Computed values

Calculations on GaAl2PAs2 (P3m1) (at 4 GPa) with PBEsol+D3(BJ) yield an atomic volume of 20.8 Å^3/atom.
Calculations on trigonal NaFeO₆I (P312, no. 149) with LDA+U yield an atomic volume of 11.8 Å^3/atom.
With r2SCAN+rVV10, we obtain for Sc4PdNi2Cu (R-3m) (+0.5% biaxial strain in the (10-10) plane) an atomic volume of 16.4 Å^3/atom.
With r2SCAN+rVV10, we obtain for orthorhombic dicobalt carbide (Pnnm, no. 58) (-1.2% uniaxial strain along [100]) an atomic volume of 8.8 Å^3/atom. As measured, unstrained Co2C (Pnnm) has a volume of 9.38 Å³/atom (diffraction).